Computed values

Q: What does r2SCAN+U give for MoBO3 (space group P6_3/m)?
A: The E_form is -2.24 eV atom⁻¹.

Q: What does DFT (r2SCAN) give for Ta2O3F3 (space group R-3m)?
A: The volume is 15.5 A^3/atom.

Q: What does AMSET without the carriers' screening of phonons (r2SCAN's bands fitted to HSE06's, with spin-orbit coupling) give for Bi2MgTe4 (space group R-3m)?
A: The ratio of POP to total scattering rate for holes in the pristine crystal at T = 600 K is 92 %, the best-to-worst-axis S²σ ratio at 600 K from AMSET, at the hole concentration that maximises the best-axis S²σ is 4.2, the (S²σ)_max for hole doping along the highest-PF axis (AMSET, T = 600 K) is 12.8 μW/(cm K²), the p-type conductivity at p = 10¹⁹ cm⁻³ and 600 K (AMSET) is 46 S/cm and the AMSET-calculated mobility at 600 K for a hole concentration of 10¹⁹ cm⁻³ is 26 cm²/(V s).

Task: estimate the DFT (r2SCAN) result for Ca2Al3Zr14N19 (space group P3m1).
Answer: shear modulus 146 GPa and Young's modulus (Y) 361 GPa

Q: What does AMSET without the carriers' screening of phonons (r2SCAN's bands fitted to HSE06's, with spin-orbit coupling) give for Si2Te3 (space group C2) (temperature: 600, bands: hse06, carriers: electrons, doping: 19)?
A: The Seebeck coefficient calculated with AMSET at 600 K and an electron concentration of 10¹⁹ cm⁻³ is -397 μV K⁻¹, the maximum n-type power factor at 600 K (AMSET) is 18.3 μW/(cm K²), the (S²σ)_max along the best-performing axis (n-type, T = 600 K, AMSET) is 36.4 μW/(cm K²), the n-type power factor anisotropy at 600 K (AMSET, best-axis peak over worst-axis value at the same doping) is 12.9 and the zT_max (n-type, 600 K, assumed κ_lat) is 0.74.

Task: estimate the DFT (r2SCAN) result for CaNd3Sc4Te8 (space group P2/m) (without spin polarization).
Answer: volume 28.7 A^3/atom

Q: What does hybrid DFT (HSE06) give for ZrSnO4 (space group P2/c)?
A: The calculated smallest direct band-gap energy Eg,dir is 5.42 eV and the calculated SOC-corrected band gap is 5.25 eV.

Task: estimate the hybrid DFT (HSE06) result for GaSnNbO6 (space group Pna21).
Answer: calculated smallest direct band-gap energy Eg,dir 4.88 eV, ρ_calc 6.32 g/cc and formation energy ΔEcp relative to the most competing phases 40 meV/atom

Q: What does G0W0 with spin-orbit coupling give for Ga2GeTe (space group I-42d)?
A: The calculated band gap is 1.01 eV.

Q: What does the bands' velocities (r2SCAN, with PBEsol's spin-orbit correction) give for Y2NiIr (space group Fm-3m) (spin-orbit: if heavy)?
A: The plasma frequency (r2SCAN, with any SOC correction) is 5.13 eV.

Task: estimate the DFT (r2SCAN) result for Hf2SnB (space group P6_3/mmc).
Answer: ρ_calc 10.85 g/cc, formation energy ΔEcp relative to the most competing phases 74 meV/atom, cohesive energy (E_coh) 6.21 eV atom⁻¹ and D(EF) 0.25 per eV per atom

Q: What does HSE06 with spin-orbit coupling give for Bi2O2(C2O4) (space group I-42m)?
A: The HSE06 spin splitting at the conduction band minimum is 185 meV, the bandgap calculated using HSE06 with SOC is 3.04 eV, the uniaxial share of the spin texture around the valence band maximum, calculated with HSE06 is 82 %, the spin splitting at the top of the valence band with the HSE06 hybrid functional is 2 meV, the linear spin-splitting coefficient at the valence band maximum (HSE06) is 0.11 eV Å and the difference between the minimum direct gap and the fundamental gap (HSE06+SOC) is 0.21 eV.

Experimentally, ErHg (Pm-3m) has a volume of 24.21 Å³/atom (diffraction).
Q: What does DFT (r2SCAN) give for ErHg (space group Pm-3m)?
A: The volume is 24.4 A^3/atom.

Task: estimate the r2SCAN+rVV10 result for ordered Cs2TeSe1.5S0.5 (space group Pm).
Answer: E_form -1.02 eV atom⁻¹

Q: What does r2SCAN, for the best-conducting or the mean polarisation give for Ca4TlPb3 (space group I4/mmm)?
A: The lowest plasmon energy (best-conducting or mean polarization) is 10.98 eV.

Q: What does r2SCANh give for SrNb2O4 (space group Pbcm)?
A: The calculated band gap is 1.93 eV.

Q: What does DFT (r2SCAN) give for the (210) surface of Ca3AlO (space group Pm-3m)?
A: The surface formation energy is 0.93 J m-2.

Q: What does the Bethe-Salpeter equation (on r2SCAN's bands) give for MoO3-II (space group P21/m)?
A: The lowest singlet exciton binding energy from the Bethe–Salpeter equation is 1.040 eV, the exciton singlet–triplet splitting is 250.4 meV, the lowest bright exciton oscillator strength for optimally polarised light is 0.4 per nm³, the total oscillator strength per unit volume of the lowest-energy bright exciton is 0.12 per nm³, the offset above S1 of the lowest singlet exciton that is not optically dark is 0.000 meV and the energy offset ΔE of the lowest optically bright exciton from the lowest singlet state is 0.000 meV.

Experiment gives PbS (Fm-3m) an electronic permittivity of 17.2 (NaCl type, 300 K).
Q: What does HSE06, on the structure from r2SCAN+rVV10 give for galena (PbS) (space group Fm-3m)?
A: The ε∞ (HSE06) is 13.30.

Task: estimate the hybrid DFT (HSE06) result for ZnN4H8Cl2 (space group C2/m).
Answer: calculated smallest direct band-gap energy Eg,dir 6.57 eV

Task: estimate the a learned potential, harmonic, on a structure that the potential relaxed and DFT didn't result for PdSn4 (space group Ccce).
Answer: lowest zone-center optical phonon frequency (MLIP, imaginary shown as negative) 43 cm-1, MLIP highest zone-center phonon frequency without the non-analytical correction 168 cm-1, lowest phonon frequency at cell-doubling wavevectors from a machine-learning potential (negative if imaginary) 22 cm-1, largest imaginary phonon frequency from a machine-learning potential (given as negative, 0 if none) 0 cm-1, phonon ω_max (MLIP) 168 cm-1 and mean phonon frequency ⟨ω⟩ (MLIP) 104 cm-1

Q: What does DFT (r2SCAN) give for a PbBi2ThSi3O12(100) slab (space group P2_13)?
A: The IP is 6.34 eV.

Q: What does G0W0 with spin-orbit coupling give for AlGeO3 (space group P-3)?
A: The calculated band gap is 5.81 eV.

Task: estimate the r2SCAN+rVV10 result for LiAlSnS4 (space group I-4).
Answer: net magnetic moment μ 0.00 μB per atom

Task: estimate the DFT (r2SCAN) result for Co2Be11 (space group I-43m).
Answer: E_form -0.14 eV atom⁻¹

Task: estimate the DFT (r2SCAN) result for HgAlSbTe (space group Pmm2).
Answer: calculated band gap 0.22 eV

Q: What does DFT (r2SCAN) give for Pd12P2H5 (space group P4mm)?
A: The net magnetic moment μ is 0.00 μB per atom.

Q: What does DFT (r2SCAN) give for the (011) surface of LiBO2 (space group Pnma)?
A: The surface formation energy is 0.29 J m-2.

Q: What does r2SCAN+rVV10, from the optical spectrum give for Au6Ge5S9 (space group P222_1) (wavelength: 555, thickness: 200)?
A: The plasma frequency ωp of the free electrons is 2.10 eV.

Q: What does DFT (r2SCAN) give for a Mg2Ga4Sn(310) slab (space group I4/mmm)?
A: The surface formation energy is 0.68 J m-2.

Q: What does r2SCAN+DMFT at 600 K with no U on the anions give for PbCuCrS3 (space group Cmcm) (double counting: following, bands: r2scan, kelvin: 600, wavelength: 633)?
A: The 633 nm optical reflectivity within DMFT is 44 %, the DMFT absorption coefficient at 633 nm is 28.2 per μm, the optical absorption edge of the insulator at α = 5 μm⁻¹ from dynamical mean-field theory is 1.1 eV and the fraction of incident solar energy absorbed by the 200 nm insulating layer in DMFT is 81 %.

Q: What does DD-r2SCANH with spin-orbit coupling give for Mg2ZnF6 (space group Cmmm)?
A: The smallest vertical gap relative to the band gap Eg, both from DD-r2SCANH is 0.40 eV.